DFT results

We ran HSE06 hybrid DFT on Nb2Se3 (P21/m) and found that its E_f is -1.00 eV/atom. When LiNbO3-type ZnSnO3 is calculated with MS-B86bl (remark: doubtful: it includes the strain energy of another functional's geometry), the E_f is -1.39 eV/atom. When IrSn4 (Ccce) is calculated with HSE06 hybrid DFT (remark: doubtful: it includes the strain energy of another functional's geometry), the E_f is -0.24 eV/atom. When La2Rh4Si4ON (P4/mmm, no. 123) (1/1 superlattice) is calculated with DFT (PBEsol), the E_f is -1.37 eV/atom. When ScSb (P63/mmc, no. 194) is calculated with mBEEF (remark: doubtful: it includes the strain energy of another functional's geometry), the E_f is -1.02 eV/atom. In experiments on ScSb (Fm-3m), the formation enthalpy is -224 kJ/mol (298 K, direct synthesis calorimetry). When MnFeNi4GaSi (P4/mmm, no. 123) (1/1 superlattice) is calculated with vdW-DF-cx (remark: doubtful: it includes the strain energy of another functional's geometry), the E_f is -0.31 eV/atom. We ran r2SCAN meta-GGA on CaMgZn2O2S2 (P3m1, no. 156) (1/1 superlattice) and found that its E_f is -1.90 eV/atom. We ran r2SCAN+rVV10 on a two-dimensional crystal of Po3Bi2 (remark: doubtful: it includes the strain energy of another functional's geometry) and found that its E_f is -0.07 eV/atom. When TiAg (Pmma, no. 51) is calculated with r2SCAN meta-GGA, the E_f is 0.04 eV/atom. In experiments on TiAg (P4/nmm), the formation enthalpy is -3.199 kJ/mol (powder, direct synthesis calorimetry). We ran HSE06 hybrid DFT on HfTe2 (P63mc, no. 186) (remark: doubtful: it includes the strain energy of another functional's geometry) and found that its E_f is -0.97 eV/atom. When Au3GaTe4 (I-42m, no. 121) is calculated with r2SCAN+D4, the E_f is -0.11 eV/atom. We ran WC on CrCoCuIn (P4/nmm, no. 129) (1/1 superlattice) and found that its E_f is 0.20 eV/atom. We ran LAK on CoVSe3 (P21/m, no. 11) (remark: doubtful: it includes the strain energy of another functional's geometry) and found that its E_f is -0.44 eV/atom. When ZnPd3Cu2 (P-3m1, no. 164) is calculated with SevenNet-l3i5 (machine-learned potential), the E_f is -0.32 eV/atom. When Sc2AsS (R-3m) is calculated with PET-OMat-S (machine-learned potential), the E_f is -1.64 eV/atom. When LiYbAg2SbP (P3m1, no. 156) (1/1 superlattice) is calculated with r2SCAN meta-GGA, the E_f is -0.59 eV/atom.